Calculated properties

When tetragonal magnesium telluride (MgTe) (space group P42/mnm) is calculated with PET-MAD-S 1.6+D3(BJ) (machine-learned potential), the volume is 34.6 Å³/atom. Experiment gives MgTe (P63mc) a volume of 33.00 Å³/atom (diffraction).
When a neutral Sb vacancy (next to 2 Ga and 2 In) in In4Ga2As3Sb3 (space group Pm) (24-atom cell) is calculated with PBEsol, the density of states within about 0.4 eV of the Fermi level is 0.203 states/eV per atom.
When the tetragonal AuZn4Ga(110) surface (space group P4/mmm) (t_film = 7.3 Å) is calculated with HISS, the calculated band gap is 0.00 eV.
We ran PBEsol on tetragonal Zr3Mn2Zn (space group P4/mmm) and found that its lowest optical phonon at the zone centre (negative if imaginary) is 49.96 cm⁻¹.
When the trigonal Ir2In3(0001) surface (space group P-3m1) (t_film = 16.5 Å) is calculated with r²SCAN, the work function is 4.37 eV.
When the hexagonal zirconium monoxide(10-11) surface (t_film = 5.2 Å) is calculated with MACE-MPA-0 (machine-learned potential), the surface energy is 0.99 J/m2.
When CaMgLaAg (space group P4mm) is calculated with r²SCAN, the lattice constant a is 3.810 Å and the lattice constant c is 7.927 Å.
When the trigonal Ca2Pd6Sn(0001) surface (space group P-3m1) (t_film = 11.9 Å) is calculated with r²SCAN, the mean distance to the nearest neighbour is 2.679 Å, the distance between the film's outermost nuclei is 9.841 Å and the shortest distance between two atoms is 2.569 Å.
When tetragonal Ca2LaIn9 (space group P4/mmm) is calculated with OFR2, the density of states within about 0.4 eV of the Fermi level is 0.510 states/eV per atom.
When lead substituting for copper (site 2 of 2) in tetragonal Cu3SbSe4 (space group I-42m) (doped with 16.7% lead) is calculated with HSE06, the density of states within about 0.4 eV of the Fermi level is 0.244 states/eV per atom.
We ran rev-vdW-DF2 on a neutral W-on-Ti antisite (6-fold site) in Ti2W2C3 (space group R3m) (28-atom cell, from the pure elements) (remark: doubtful: it includes the strain energy of another functional's geometry) and found that its formation energy is 1.48 eV.
When the tetragonal Y2ScGe2(100) surface (space group P4/mbm) (t_film = 3.6 Å) is calculated with HSE06 (remark: doubtful: it includes the strain energy of another functional's geometry), the surface energy is 1.61 J/m2.